Computed values

NbAlPb₂O₆ [P4/mmm, No. 123] by GGA-PBE => formation energy -2.15 eV per atom
Zn₄MgO₅ [Cm, No. 8], -0.5% biaxial strain in the (100) plane by rigid-ion Morse (force field) => energy relative to the unstrained cell 0.313 meV/atom, mean in-plane stress, positive in tension -0.857 GPa
Zr₂LaKSe₆ [P4/mmm, No. 123], at 6 GPa by GGA-PBEsol => change in volume -7.532 %
AlGaPSb [P3m1, No. 156] by r²SCAN (remark: without LO-TO splitting) => highest zone-center phonon 380 cm⁻¹
Zr₂HfO₆ [C2, No. 5], +1.2% uniaxial strain along [100] by r2SCAN+rVV10 => calculated band gap 4.91 eV
NiPtCoRu [Pmmm, No. 47] by MS2 => density of states within about 0.2 eV of the Fermi level 1.016 states/eV per atom, mean Fermi velocity 3.233 10⁵ m/s, spin polarisation near the Fermi level -0.31 %, largest spin moment on one atom 2.075 μB
Cs2Sn2Cl3I3 [Pmmm] by PET-OMAD-S+D3(BJ) (machine-learned potential) => shear modulus (Hill average) 9.92 GPa, Young's modulus (Hill average) 25.81 GPa, Poisson's ratio (Hill average) 0.301, longitudinal speed of sound in a polycrystal 2.833 km/s, transverse speed of sound in a polycrystal 1.510 km/s, elastic Debye temperature 149.6 K
Cu₂Na₂TeO₆ [C2/m, No. 12] by GGA-PBEsol => largest spin moment on one atom 0.543 μB
NiTe2 [Pa-3] by PBE+D3(BJ) => lattice constant a 6.324 Å, density 8.242 g/cm³, mean distance to the nearest neighbour 2.605 Å, shortest distance from Ni to another atom 2.605 Å; vs expt.: a = 6.374 Å (pyrite, synthesized under high pressure); NiTe2 (melonite, P-3m1): density = 7.575 g/cm³ (X-ray density)
Na3CaLaSe4 [P-43m] by GGA-PBEsol => bulk modulus 34 GPa
rocksalt AgF [Fm3̄m, No. 225] by PW91 (remark: doubtful) => density of states within about 0.2 eV of the Fermi level 0.154 states/eV per atom
SiGe [Cm, No. 8], at 1.5 GPa by GFN1-xTB (tight binding) => volume 22.7 Å³ per atom
LiF by MACE-MPA-0 (machine-learned potential) (remark: without LO-TO splitting) => highest zone-center phonon 260 cm⁻¹; vs expt.: highest zone-centre phonon = 305.2 cm⁻¹
Hf₂ZrC₂Si [P3m1, No. 156] by RPBE+SOC => calculated band gap 0.00 eV
Cd₆S₃Se₂Te [Cm, No. 8], -0.5% uniaxial strain along [001] by PBE+D4 => electron effective mass 0.09 electron masses
FeAuSe₂ [Amm2, No. 38] by GGA-PBEsol => spin polarisation near the Fermi level -41.83 %, largest spin moment on one atom 2.928 μB
t-ZrO₂, -1.6% uniaxial strain along [100] by rSCAN => calculated band gap 4.63 eV; vs expt.: unstrained ZrO2 (tetragonal, P42/nmc): band gap = 5.8 eV
NbHfO₄ [P4̄m2, No. 115] by BLYP => density of states within about 0.2 eV of the Fermi level 0.686 states/eV per atom
Sc₂AlN₃ [C2/m, No. 12], C2/m order with 44% unlike pairs by DFT-LDA => volume 10.0 Å³ per atom
PtKRbI₆ [F4̄3m, No. 216], +0.75% uniaxial strain along [111] by GGA-PBEsol => lattice constant a 11.12 Å, density 5.227 g/cm³, mean distance to the nearest neighbour 2.947 Å, shortest distance from K to its first shell of neighbours 3.920 Å, longest distance from K to its first shell of neighbours 3.951 Å, mean transverse strain -0.179 %
Sn₂Cd₂S₃Te [Pmmm, No. 47], at 4 GPa by RPBE => density of states within about 0.2 eV of the Fermi level 0.195 states/eV per atom
ZrTiO4 [Cm], -2.4% biaxial strain in the (010) plane by GGA-PBEsol => volume 12.9 Å³ per atom
TaTi₃Si₈ [Cm, No. 8], +3.6% uniaxial strain along [010] by SevenNet-l3i5 (machine-learned potential) => volume 14.7 Å³ per atom
MoWO₆ [P4/n, No. 85], +2% uniaxial strain along [100], other dimensions held by PET-OMat-S (machine-learned potential) => energy relative to the unstrained cell 2.363 meV/atom, uniaxial stress, positive in tension 2.312 GPa
In₃PAs₂ [C2, No. 5], C2 order with 56% unlike pairs by r2SCAN+D3(BJ) (remark: doubtful: it includes the strain energy of another functional's geometry) => energy relative to the C2 order with 50% unlike pairs 0.873 meV/atom
Al₇Cu₂Ru₅ [P4/mmm, No. 123], +2.4% biaxial strain in the (001) plane by GGA-PBEsol => calculated band gap 0.00 eV
Ga₂InP₃ [P3m1, No. 156], -1.2% biaxial strain in the (11-20) plane by GFN1-xTB (tight binding) (remark: without LO-TO splitting) => highest zone-center phonon 368 cm⁻¹
Mg₃CdTe₄ [Cm, No. 8] by PET-OMat-S (machine-learned potential) (remark: without LO-TO splitting) => highest zone-center phonon 267 cm⁻¹
simple cubic Sb, at 4 GPa by GGA-PBEsol => mean Fermi velocity 16.55 10⁵ m/s
CuSO₄ [F4̄3m, No. 216] by DFT-LDA => density of states within about 0.2 eV of the Fermi level 0.986 states/eV per atom, spin polarisation near the Fermi level -98.64 %, largest spin moment on one atom 0.580 μB; vs expt.: CuSO4 (Pnma): ordered moment = 0.83 μB (for Cu, 4.2 K)
SnHfPb₂O₆ [P4mm, No. 99], P4mm order with 33% unlike pairs by r²SCAN => volume 14.0 Å³ per atom
wurtzite CdTe [P6₃mc, No. 186] by rVV10 => volume 36.6 Å³ per atom; vs expt.: CdTe (F-43m): volume = 34.01 Å³/atom (diffraction)